Calculated properties

crystal; space group; case; observed; method; remark; result
Ba2Mg4SbSn3; P-4m2; Si replacing Sb, 1 out of 4; -; HSE06; doubtful: it includes the strain energy of another functional's geometry; substitution energy 1.22 eV
Ta2AgPd3Cu2; I4/mmm; -; -; r2SCAN; -; "density 12.69 g/cm³; mean distance to the nearest neighbour 2.676 Å; lattice constant a 5.674 Å; lattice constant c 14.89 Å; mean distance from Ag to its 12 nearest neighbours 2.777 Å; mean distance from Pd to its 12 nearest neighbours 2.770 Å"
RhPd7; Fm-3m; -; -; PBEsol; -; density of states within about 0.4 eV of the Fermi level 1.693 states/eV per atom
PRuTi; P-62m; (10-10) face, t_film = 10.7 Å; bulk PRuTi (P-62m): band gap 0 eV (a metal, no gap); HSE06; -; theoretical band gap 0.00 eV